Simulation summary

With revPBE, we obtain for rocksalt ZrC (space group Fm-3m, no. 225) a volume per atom of 13 Å^3/atom. In experiments on it, the volume is 12.98 Å³/atom (298 K, diffraction).
With PBE, we obtain for TaSi3C4 (space group Pm) a DOS near E_F (about ±0.2 eV) of 0.220 states/eV per atom.